monoclinic Mo₂SSe₂Te (Pm, No. 6)
functional: rev-vdW-DF2
volume: 21.1 Å³/atom

orthorhombic Mo₂ZrHfN₄ (Pmm2, No. 25), biaxially strained by +1% in the (001) plane
functional: SevenNet-0 (machine-learned potential)
energy relative to the unstrained cell: 2.656 meV/atom
mean in-plane stress, positive in tension: 3.841 GPa

orthorhombic TiHf₂O₆ (Immm, No. 71)
functional: rSCAN
remark: doubtful
hole mass (harmonic mean over directions): 0.665 m_e

trigonal tantalum carbide (P3m1, No. 156), pressurized to 4 GPa
functional: PBEsol
change in volume: -1.642 %

cubic AlCuRu (F4̄3m, No. 216), under biaxial strain of +3% in the (111) plane, other dimensions fixed
functional: PBE
lowest optical phonon at the zone centre (negative if imaginary): 176.0 cm⁻¹

Ge₂PBr, two-dimensional crystal, ε = +2.4% along the shortest lattice translation, zero transverse strain
functional: SCAN
electron affinity: 4.67 eV

trigonal ordered ZrSe₀.₅Te₁.₅ (P3̄m1, No. 164), P3̄m1 ordering, 5% unlike pairs
functional: LDA
remark: doubtful: it includes the strain energy of another functional's geometry
energy relative to the P3m1 order with 20% unlike pairs: -0.641 meV/atom

orthorhombic PbNb₂S (Imm2, No. 44)
functional: PW91
density of states within about 0.2 eV of the Fermi level: 0.723 states/eV per atom
mean Fermi velocity: 2.706 10⁵ m/s

TaCu (Pm-3m), started as CsCl type
functional: r²SCAN
volume: 14.9 Å³/atom

SnPbSSe (R3m)
functional: PBE0@PBE
remark: doubtful: the gap is so narrow that the bands may be crossed or inverted
theoretical smallest direct gap: 0.040 eV

tetragonal Sn₂Ni₂CuAg₃ (P4̄m2, No. 115), biaxially strained by +1.6% in the (001) plane
functional: BLYP
remark: doubtful: it relaxed to a cell whose proportions differ from the given one's by over 8%
volume: 17.6 Å³/atom

ZrBr4 (P2/c), -3% biaxial strain in the (001) plane
functional: optB86b-vdW
theoretical smallest direct gap: 2.765 eV

In2GaAlSb4 (Pmm2)
functional: MACE-MPA-0 (machine-learned potential)
volume: 32.8 Å³/atom

hexagonal Ga₂CuInO₄ (P6̄m2, No. 187), biaxially strained by +0.8% in the (101̄0) plane
functional: PBE
volume: 12.6 Å³/atom

monoclinic InSc₃Y₂N₆ (Cm, No. 8), biaxially strained by -3.6% in the (001) plane
functional: PBE
lattice constant a: 13.93 Å
lattice constant b: 3.196 Å
lattice constant c: 6.756 Å
density: 5.790 g/cm³
mean distance to the nearest neighbour: 2.235 Å
shortest distance from Sc to its first shell of neighbours: 2.205 Å

Mg2Zn2S3Se (P1), P1 order with 67% unlike pairs
functional: r²SCAN
density: 3.369 g/cm³
mean distance to the nearest neighbour: 2.386 Å
lattice constant a: 6.859 Å
lattice constant b: 7.893 Å
lattice constant c: 7.913 Å

tetragonal FeAgK₂H₆ (P4/mmm, No. 123)
functional: AM05
volume: 11.8 Å³/atom

hexagonal hafnium monosilicide (P6₃/mmc, No. 194), initialized in the wurtzite phase
functional: PET-MAD-S 1.6 (machine-learned potential)
volume: 24.0 Å³/atom
expt.: HfSi (Pnma): volume = 16.97 Å³/atom (diffraction)

orthorhombic HfFe₂Si₂ (Pbcm, No. 57), biaxially strained by -4.5% in the (100) plane
functional: PBE
lattice constant a: 7.674 Å
lattice constant b: 6.715 Å
lattice constant c: 4.791 Å
density: 9.319 g/cm³
mean distance to the nearest neighbour: 2.353 Å
shortest distance from Hf to its first shell of neighbours: 2.635 Å
expt.: HfFe2Si2 (orthorhombic HfFe2Si2 type, Pbcm): a = 7.445, b = 7.054, c = 5.057 Å (powder X-ray diffraction, on the paper's own axes)

monoclinic ZnSiSe₃ (Cm, No. 8), pressurized to 0.5 GPa
functional: rVV10
remark: doubtful
hole mass (harmonic mean over directions): 0.512 m_e

δ′-dititanium nitride, biaxially strained by -0.75% in the (001) plane
functional: GFN1-xTB (tight binding)
energy relative to the unstrained cell: 0.780 meV/atom
mean in-plane stress, positive in tension: -1.685 GPa

orthorhombic TaVSi₂ (Pmmm, No. 47)
functional: PBE
theoretical band gap: 0.00 eV

tetragonal scandium tantalate (P4̄m2, No. 115)
functional: PBE
remark: without LO-TO splitting
highest zone-center phonon frequency: 658 cm-1

Al2HgSn (Cm)
functional: PBEsol
formation energy: 0.08 eV/atom

orthorhombic CdGeO₂I₂ (Pmm2, No. 25)
functional: PBE+D3(BJ)
formation energy: -0.90 eV/atom

rhombohedral ordered Sn₀.₂Si₀.₈C (R3m, No. 160), biaxially strained by +1.5% in the (101̄0) plane
functional: PBEsol
theoretical smallest direct gap: 2.308 eV

Cs2TlBiF6 (Fm-3m)
functional: LDA
lattice constant a: 9.521 Å
density: 6.104 g/cm³
mean distance to the nearest neighbour: 2.483 Å
expt.: a = 9.727 Å (diffraction)

monoclinic Sn₂Zn₂Se₃Te₃ (Cm, No. 8)
functional: PBE+D3(BJ)
formation energy: -0.20 eV/atom

rhombohedral BiRbF₄ (R3̄m, No. 166), with the lattice vectors of KBiF₄
functional: PBEsol
theoretical band gap: 4.57 eV

tetragonal Hf₂CaSrO₆ (P4/mmm, No. 123)
functional: HSE06@PBE
theoretical smallest direct gap: 5.889 eV

ZnCdSeTe (P3m1), +2% biaxial strain in the (11-20) plane
functional: Stillinger-Weber (force field)
volume: 28.6 Å³/atom

Pb4Nb2O9 (P-3m1), at 8 GPa
functional: PBEsol
theoretical smallest direct gap: 2.074 eV